Computed values

Formula  Symmetry  Case  measured  Functional  Remark  Result
CuFeCoSnGe  Pmma  spins parallel  -  LDA  -  calculated bandgap energy 0.00 eV
K2CuAuC4  P4/mmm  on the lattice of Rb2CuAuC4  -  GGA-PBEsol  -  bulk modulus K 28 GPa
NiWAs2  P63/mmc  -  -  PET-OMat-S (machine-learned potential)  -  elastic tensor component C44 93.26 GPa; Poisson's ratio from the Hill-averaged bulk and shear moduli 0.300; longitudinal wave speed c_L in a polycrystal 4.906 km s⁻¹; transverse elastic wave velocity in the polycrystal 2.620 km s⁻¹; elastic Debye temperature θ_D 348.9 K
ZrSnS2Se2  -  two-dimensional (2D) nanosheet, in-plane ε_xx = ε_yy = -0.5%  -  SevenNet-0 (machine-learned potential)  -  strain energy 0.359 meV atom⁻¹; average in-plane stress σ_2D (+ tensile, − compressive) -0.283 N/m
BaSnSb2O8  C2/m  -  -  GGA-PBEsol  -  E_form -1.68 eV atom⁻¹
Pb2Ge2SSe3  I4/mmm  at p = 4 GPa  -  GGA-PBEsol  -  cell volume per atom 23.2 Å³ per atom
Y3AgCd2  P-3m1  -  -  HSEsol  -  calculated bandgap energy 0.00 eV
half-Heusler TiPtGe  F-43m  +0.75% uniaxial strain along [110]  -  r²SCAN  -  cell volume per atom 17.6 Å³ per atom
YMgAl4  F-43m  -  -  HSE  -  E_form -0.28 eV atom⁻¹
Hf2NbS5Te  Cm  -1% uniaxial strain along [100]  -  rev-vdW-DF2  -  calculated bandgap energy 0.00 eV
Y3Cu3AlIn2  Ama2  -  -  r²SCAN  -  DOS within ~0.4 eV of E_F 0.485 states/eV per atom; configurational energy relative to the ordered Amm2 structure containing 67% unlike pairs 5.075 meV atom⁻¹
AgAu3In4O8  R-3m  -  -  HSE  -  calculated bandgap energy 1.26 eV
rock-salt lithium bromide  Fm-3m  -  LiBr (Fm-3m): highest zone-centre phonon = 170 cm⁻¹ (film, far-infrared transmission)  GGA-PBEsol  without LO-TO splitting  top zone-centre optical mode 181 1/cm
Ca3Al3Si2TaO14  P321  -  -  r²SCAN  doubtful  harmonic average of the effective mass of holes over crystal directions 3.038 m0
CuAu3Ag2In4Sn2  Amm2  -  -  HSE  -  calculated bandgap energy 0.00 eV
Zr3GeO8  I-42m  +1.2% shear strain between [001] and [110]  -  N12  -  strain energy 0.118 meV atom⁻¹; shear component of the stress tensor 0.315 GPa